Volume: theory against experiment

CH14CoN11O7 (I41md). Calculations give 8.42 Å³/atom with r²SCAN+rVV10. Experiment gives 8.76 Å³/atom (133 K, diffraction).

Ba16Nb5N19 (P-1). Calculations give 21.16 Å³/atom with r2SCAN meta-GGA. Measurements give 20.94 Å³/atom (diffraction).

HgO2 (Pbca). Calculations give 15.92 Å³/atom with HSE06 hybrid DFT, 14.81 Å³/atom with r²SCAN+D4 and 14.52 Å³/atom with r²SCAN+rVV10. Experiment gives 14.62 Å³/atom (diffraction).

α-Na2B4O7. Calculations give 11.07 Å³/atom with SCAN, 11.48 Å³/atom with PBE0, 11.44 Å³/atom with DFT (PBEsol), 11.23 Å³/atom with r2SCAN meta-GGA and 11.86 Å³/atom with DFT (PBE). Measurements give 11.34 Å³/atom (298 K, diffraction) and 10.13 Å³/atom (diffraction).

tetragonal TlSe. Calculations give 26.07 Å³/atom with DFT-LDA, 30.45 Å³/atom with DFT (PBE), 27.51 Å³/atom with DFT (PBEsol), 29.58 Å³/atom with HSE06 hybrid DFT and 29.51 Å³/atom with PBE0. Experiment gives 28.02 Å³/atom (diffraction).

Sr2Cu6P5 (I4/mmm). Calculations give 15.33 Å³/atom with DFT (PBEsol), 16.11 Å³/atom with DFT (PBE), 15.61 Å³/atom with r²SCAN+rVV10, 15.34 Å³/atom with PET-OMAD-S (machine-learned potential) and 15.8 Å³/atom with r2SCAN meta-GGA. Measurements give 16.06 Å³/atom (293 K, diffraction).

huntite-type YbAl3(BO3)4. Calculations give 8.92 Å³/atom with r2SCAN meta-GGA. In the lab it is 8.88 Å³/atom (diffraction).

alacránite (As8S9). Calculations give 23.34 Å³/atom with HSE06+D3. Experiment gives 25.21 Å³/atom (diffraction) and 24.85 Å³/atom (diffraction).

Ce2(CN2)NCl (Cmmm). Calculations give 17.51 Å³/atom with r2SCAN meta-GGA. In the lab it is 17.88 Å³/atom (293 K, diffraction).

C9Fe3O9Te2 (P-1). Calculations give 16.65 Å³/atom with rVV10, 16.32 Å³/atom with r²SCAN+rVV10 and 16.32 Å³/atom with r²SCAN+rVV10+SOC. Measurements give 17.23 Å³/atom (diffraction).

Mg7Si2O8(OH)6 (P63). Calculations give 8.77 Å³/atom with r2SCAN meta-GGA. Measurements give 8.81 Å³/atom (diffraction).

Li2CdSnSe4 (Pna21). Calculations give 25.97 Å³/atom with r²SCAN+rVV10. In the lab it is 25.80 Å³/atom (293 K, diffraction).

Cs2CO3 (P21/c). Calculations give 22.04 Å³/atom with PBE0, 21.88 Å³/atom with HSE06 hybrid DFT, 19.15 Å³/atom with DFT-LDA, 22.71 Å³/atom with DFT (PBE) and 21.17 Å³/atom with r2SCAN meta-GGA. Measurements give 21.21 Å³/atom (diffraction).

CuSe2O5 (C2/c). Calculations give 16.17 Å³/atom with DFT (PBE), 13.48 Å³/atom with r²SCAN+U+rVV10, 14.25 Å³/atom with r2SCAN meta-GGA and 13.54 Å³/atom with r²SCAN+rVV10. Experiment gives 13.97 Å³/atom (292 K, diffraction).

Ba3Al2Sn2 (Immm). Calculations give 35.95 Å³/atom with PET-MAD-S 1.6 (machine-learned potential), 36.37 Å³/atom with PET-OMat-S (machine-learned potential), 34.52 Å³/atom with DFT (PBEsol), 34.63 Å³/atom with vdW-DF-C09 and 36.1 Å³/atom with r2SCAN meta-GGA. In the lab it is 35.41 Å³/atom (diffraction).

NiV2Se4 (C2/m). Calculations give 17.34 Å³/atom with SevenNet-l3i5 (machine-learned potential), 18.76 Å³/atom with r2SCAN meta-GGA, 16.36 Å³/atom with DFT (PBEsol), 18.45 Å³/atom with r²SCAN+rVV10 and 17.3 Å³/atom with DFT (PBE). In the lab it is 17.41 Å³/atom (diffraction) and 17.41 Å³/atom (diffraction).